Computed values

Calculations on WReB₄ in Pmm2 with r²SCAN yield a shear modulus of 246.8 GPa and a Young's modulus of 593 GPa. Calculations on AuSbTe in C2/m with r²SCAN yield a density of 9.34 g/cm³, a cohesive energy of 2.85 eV/atom and a states at Fermi level of 0.29 per eV per atom. With r²SCAN, we obtain for Ni₃MnFe₂O₈ in Cm a volume of 10.1 Å³ per atom. With r²SCAN, we obtain for Cu4Mn7O16 in Pm a net moment of 0.00 μB per atom. Calculations on potassium hexafluoroprotactinate(V) in Fm3̄m with r²SCAN yield a density of 2.98 g/cm³ and a cohesive energy of 5.40 eV/atom. With HSE, we obtain for KVCl3 in P63/mmc a computed least direct gap of 4.40 eV. Calculations on KCuS in Pnma with GGA-PBE yield a density of 2.45 g/cm³, an energy above competing phases of -37 meV/atom and a cohesive energy of 3.26 eV/atom. Calculations on Sc₄AsP₂ in C2/c with r²SCAN yield a net moment of 0.00 μB per atom. Calculations on orthorhombic chromium(III) vanadate in Cmcm with r2SCAN+U yield a largest atomic moment of 2.38 μB, a magnetisation of 0.00 T and a lead of parallel spins over the best other order of -8 meV per magnetic atom. Experiment gives it an ordered moment of 2.1 μB (powder, for Cr, 4.2 K, low-resolution neutron diffraction). With GGA-PBE, we obtain for BiCrTeO₆ in P3̄1c a net moment of 0.00 μB per atom. With r²SCAN, we obtain for K₂BN₂ in I4/mmm a density of 2.02 g/cm³, an energy above competing phases of 248 meV/atom and a cohesive energy of 3.90 eV/atom. With r²SCAN, we obtain for Li2O in Cmcm a net moment of 0.00 μB per atom. Calculations on ZnCoF₆ in R3̄ with r2SCAN+U yield a density of 4.40 g/cm³ and an energy above competing phases of -30 meV/atom. With HSE, we obtain for CsTaAs₂ in I4̄2d a computed band gap of 0.51 eV. With GGA-PBE, we obtain for half-Heusler MnPtSn in F-43m a volume of 20.0 Å³ per atom. Experimentally, MnPtSn (F-43m) has a volume of 20.48 Å³/atom (diffraction). With r²SCAN, we obtain for Na₂FeIO₆ in P2₁/c a computed band gap of 1.48 eV. With r2SCAN fit to orders, Monte Carlo, we obtain for SrCoFeO4 in Cc (transition: Curie) a Curie temperature by the fit to orders of 960 K. Calculations on V₃CoB₂ in Pmm2 with r²SCAN yield a volume of 10.1 Å³ per atom. Calculations on Cs₄TeBrCl in I4mm with r2SCAN+rVV10 yield a volume of 45.9 Å³ per atom. With r2SCAN+rVV10, we obtain for Li₃Y₂P₃ in R3̄m an energy of formation of -1.34 eV per atom. With GGA-PBE, we obtain for sodium fluoborate in I4̄ a volume of 22.3 Å³ per atom. When NaBF4 (Cmcm) is measured, the volume is 12.11 Å³/atom (diffraction). With GGA-PBE, we obtain for Mg2NCl in R-3m a net moment of 0.00 μB per atom. With r²SCAN, we obtain for Sc₃Ni₂ZnAl₃ in P6̄ a volume of 16.3 Å³ per atom. With r2SCAN+U+rVV10, we obtain for dirubidium chromium tetrachloride in Cmce a density of 3.02 g/cm³ and an energy above competing phases of -16 meV/atom. Experiment gives Rb2CrCl4 (phase not stated) a density of 2.91 g/cm³.